According to SCAN, AlRuNb in P-6m2 has a volume per atom of 15.4 A^3/atom.

At the DFT-HSE06 level, ordered Mg0.5Zn0.5Se in Pmc2_1 shows a volume per atom of 24.7 A^3/atom.

According to PET-MAD-S 1.6 (machine-learned potential), SnTi2N in R-3m has a volume per atom of 14.6 A^3/atom.

According to r²SCAN+rVV10, ordered SrSe0.25Te0.75 in Cmmm has a volume per atom of 35.3 A^3/atom.

At the SevenNet-l3i5 (machine-learned potential) level, Al4BaGe2Si in P4/mmm (remark: doubtful: it relaxed to a cell whose proportions differ from the given one's by over 8%) shows a volume per atom of 22.5 A^3/atom.

According to DFT-r2SCAN, GaS in Pnnm (+2% uniaxial strain along [100]) has a volume per atom of 23.1 A^3/atom. When unstrained GaS (P63/mmc) is measured, the volume is 21.57 Å³/atom (diffraction).

According to BEEF-vdW, D022 Ni3Ta in I4/mmm (biaxial ε∥ = -2.4%, (001) plane) has a volume per atom of 12.2 A^3/atom. In the lab, unstrained Ni3Ta (I4/mmm) shows a volume of 12.26 Å³/atom (diffraction).

According to LAK, AcCsSSe in R3m has a volume per atom of 38.0 A^3/atom.

According to DFT-PBEsol, InAl2N3 in I-4m2 (+0.5% biaxial strain in the (001) plane) has a volume per atom of 12.0 A^3/atom.

At the DFT-r2SCAN level, Mg3ZnGe2O8 in R-3m shows a volume per atom of 10.1 A^3/atom.

At the DFT-PBEsol level, ε-FeSi-type nickel monosilicide shows a volume per atom of 11.1 A^3/atom. Experimentally, NiSi (Pnma) has a volume of 12.09 Å³/atom (diffraction).

According to HISS, RuTa5 in Cmmm (+1.5% axial strain in the [100] direction) has a volume per atom of 17.2 A^3/atom.

According to Tersoff (force field), beryllium monoxide (BeO) in P6_3/m has a volume per atom of 9.4 A^3/atom. Measurements on BeO (P63mc) find a volume of 6.90 Å³/atom (diffraction).

According to sX-LDA, PdKRbC2 in P3m1 has a volume per atom of 23.8 A^3/atom.

At the rSCAN level, AlTaSi in P3_212 shows a volume per atom of 15.4 A^3/atom.

According to DFT-PBEsol, MoVC in P31m has a volume per atom of 11.4 A^3/atom.

According to HSE06+D3(BJ), IrGeSe4 in P-1 has a volume per atom of 20.3 A^3/atom.

At the DFT-HSE06 level, TlLi3 in Fm-3m (biaxial ε∥ = +1%, (111) plane) shows a volume per atom of 18.7 A^3/atom. In the lab, unstrained TlLi3 (Fm-3m) shows a volume of 18.55 Å³/atom (diffraction).

According to PET-MAD-S 1.6 (machine-learned potential), hexagonal tantalum diboride (-3% axial strain in the [11-20] direction) has a volume per atom of 9.0 A^3/atom. Measurements on unstrained TaB2 (P6/mmm) find a volume of 8.81 Å³/atom (diffraction).

According to DFT-r2SCAN, MoTi2 in Fmmm has a volume per atom of 16.4 A^3/atom.

At the GFN1-xTB (tight binding) level, ordered Sn0.5Ge0.2Si0.3 in R3m shows a volume per atom of 27.6 A^3/atom.

According to DFT-PBEsol, Ta2HfN in P4/nmm has a volume per atom of 14.8 A^3/atom.

At the DFT-r2SCAN level, In2CO in R-3m shows a volume per atom of 14.8 A^3/atom.

At the HISS level, mohite (dicopper tin trisulfide) (at 6 gigapascals) shows a volume per atom of 18.7 A^3/atom. Measurements on Cu2SnS3 (Cc) at ambient pressure find a volume of 20.11 Å³/atom (diffraction).